DFT results

DFT (PBE) gives LiScCu2O4 (space group P4/mmm) a mean density of states in a window of roughly ±0.2 eV centred on E_F of 0.205 states/eV per atom.

DFT (PBEsol) gives TaSbO5 (space group Pm) a formation energy per atom of -2.05 eV/atom.

DFT (PBE) predicts that Ga3AlN4 (space group Pm) (-1% biaxial strain in the (001) plane) has a lattice parameter a of 5.142 angstrom, a b-axis length of 3.163 angstrom, a lattice parameter c of 5.566 angstrom, a mass density of 5.359 g cm⁻³, a mean nearest-neighbour distance of 1.926 angstrom and a shortest Al nearest-neighbour distance of 1.898 angstrom.

DFT (r2SCAN) predicts that Cu15Al4 (space group P4/mmm) (ε_biax = -1% in the (001) plane) has an out-of-plane strain ε_⊥ for the (001) orientation of 1.339 %.

PET-OMat-S (machine-learned potential) gives CdZn2S3 (space group P3m1) (-3.6% uniaxial strain along [1-100]) an E_strained − E_unstrained of 6.205 meV per atom and a uniaxial tensile stress (negative in compression) of -2.459 GPa.

PET-MAD-S 1.6 (machine-learned potential) predicts that Ge2SiC (space group Pmm2) (remark: doubtful: it relaxed to a cell whose proportions differ from the given one's by over 8%; without LO-TO splitting) has a highest optical phonon frequency at Γ of 652 1/cm.

DFT (PBEsol) predicts that MoCo2 (space group Fd-3m) ([001] axis strained uniaxially by +1.5%) has a mass density of 10.06 g cm⁻³, a mean nearest-neighbour distance of 2.438 angstrom, a shortest Mo nearest-neighbour distance of 2.707 angstrom, a longest center-to-vertex distance in the Mo coordination polyhedron of 2.840 angstrom and a mean lateral strain ε_lat of -0.436 %.

Experiment gives SnS (Pnma) a shear modulus of 23.11 GPa (polycrystal, 97% dense, ultrasonic speeds), a Young's modulus of 39.6 GPa (ultrasonic pulse echo) and a Poisson's ratio of 0.37 (ultrasonic pulse echo). DFT (r2SCAN) predicts that rock-salt tin monosulfide (space group Fm-3m) has a shear modulus (VRH average) of 33.42 GPa, an isotropic Young's modulus in the Voigt–Reuss–Hill (VRH) scheme of 84.40 GPa, an elastic constant C11 of 144.9 GPa, an elastic constant C12 of 16.54 GPa, an elastic constant C44 of 20.90 GPa and a Poisson's ratio (Voigt–Reuss–Hill average) of 0.263.